How well do first-principles methods describe cotunnite-type SnCl2 (Pnma)?

Band gap: calculated: BEEF-vdW 3.23 eV; GW (G0W0@LDA) 3.96 eV; GGA-PBE 3.13 eV; vdW-DF3-opt2 3.04 eV; AM05 3.07 eV; DFT-LDA 2.83 eV; LAK, on the r2SCAN+rVV10 structure 3.62 eV; SCAN 3.40 eV; GW (G0W0@r2SCAN) 4.76 eV; r2SCAN meta-GGA 3.40 eV; GGA-PBEsol 2.93 eV; TASK, on the r2SCAN+rVV10 structure 4.41 eV; HSE06 hybrid DFT 3.91 eV; HISS, on the r2SCAN+rVV10 structure 4.25 eV | expt.: 3.9 eV (300 K, diffuse reflectance)
Bulk modulus: calculated: r2SCAN+rVV10 21 GPa | expt.: 31 GPa; 27.9 GPa (cotunnite, 300 K, high-pressure powder XRD)
Cohesive energy: calculated: r2SCAN meta-GGA 3.07 eV/atom; diffusion Monte Carlo, on the r2SCAN+rVV10 structure 3.11 eV/atom; r2SCAN+rVV10 3.25 eV/atom; AFQMC, on the r2SCAN+rVV10 structure 3.26 eV/atom; RPA, on the r2SCAN+rVV10 structure 3 eV/atom | expt.: 870.6 kJ/mol, or 3.008 eV per atom (standard enthalpy of atomisation at 298 K)